DFT results

When FeGa3 (P42/mnm) is calculated with PBEsol, the calculated smallest direct gap is 0.644 eV.

We ran HSE06 on SrZrO3 (Pm-3m) (at 20 GPa) and found that its calculated smallest direct gap is 5.321 eV.

When La2SSe2 (P-6m2) is calculated with WC, the calculated smallest direct gap is 1.503 eV.

When ZnCd3Se4 (P3m1) (-0.75% biaxial strain in the (0001) plane) is calculated with TASK, the calculated smallest direct gap is 2.089 eV.

We ran HSE06 on a 2D sheet of GeS2 and found that its calculated smallest direct gap is 2.772 eV.

We ran rev-vdW-DF2 on BN (P-6m2) (+0.5% uniaxial strain along [11-20]) and found that its calculated smallest direct gap is 4.393 eV. As measured, BN (hexagonal layered, P63/mmc) has a smallest direct gap of 6.36 eV (film, 300 K, photocurrent excitation spectroscopy).

We ran PBE+rVV10L on CdSnO3 (C2/m) and found that its calculated smallest direct gap is 0.536 eV. In the lab, CdSnO3 (Pnma) shows a band gap of 3.0 eV (powder).

When TiZrHf2S8 (P2/m) (+4.5% uniaxial strain along [010], other dimensions held) is calculated with HSE06, the calculated smallest direct gap is 1.308 eV.